First-principles data

wurtzite AlSb (P6_3mc) was studied in MACE-MPA-0 (machine-learned potential), where its volume equals 29.9 Å³ per atom. In experiments on AlSb (F-43m), the volume is 28.86 Å³/atom (diffraction). Within GGA-PBEsol, ordered Ga0.5Al0.5N (P2/m) is found to have a volume of 8.9 Å³ per atom. Ti4C3N (Pm-3m) (biaxial ε∥ = +0.8%, (001) plane) was studied in GFN1-xTB (tight binding), where its volume equals 9.8 Å³ per atom. Sb2Te3 (R-3m) was studied in DFT-LDA, where its volume equals 30.9 Å³ per atom. Measurements on it find a volume of 31.24 Å³/atom (diffraction). Within PET-OMat-S (machine-learned potential), Cr2WMoN4 (Cm) (biaxial ε∥ = -1.2%, (100) plane) is found to have a volume of 9.1 Å³ per atom. Ti8C5 (R-3m) (biaxial ε∥ = -1.5%, (0001) plane) was studied in PET-MAD-S 1.6 (machine-learned potential), where its volume equals 12.1 Å³ per atom. Mg2GeSnO6 (Cc) (biaxial ε∥ = +0.5%, (100) plane) was studied in MACE-MPA-0 (machine-learned potential), where its volume equals 13.3 Å³ per atom. HfTiSe4 (P21/m) was studied in GGA-PBEsol, where its volume equals 21.0 Å³ per atom. hcp La (P63/mmc) (started as hcp) was studied in r²SCAN, where its volume equals 38.0 Å³ per atom. When La (Fm-3m) is measured, the volume is 37.03 Å³/atom (diffraction). MnCu2In (Fm-3m) was studied in PW91, where its volume equals 14.9 Å³ per atom. In experiments on it, the volume is 15.02 Å³/atom (diffraction). Within r²SCAN, marcasite-type RuAs2 (Pnnm) is found to have a volume of 16.9 Å³ per atom. Experimentally, it has a volume of 16.61 Å³/atom (diffraction). Within PBE+D3(BJ), Al2NP (P3m1) is found to have a volume of 13.5 Å³ per atom. PbSn4SeTe4 (I4mm) was studied in GGA-PBE, where its volume equals 32.7 Å³ per atom. Sn2S3Te (P3m1) was studied in PBE+D3(BJ), where its volume equals 24.5 Å³ per atom. Ga5P2As2Sb (Cm) (biaxial ε∥ = +1%, (001) plane) was studied in GFN1-xTB (tight binding), where its volume equals 24.5 Å³ per atom. Within MACE-MPA-0 (machine-learned potential), TiNbN2 (Imma) is found to have a volume of 10.2 Å³ per atom.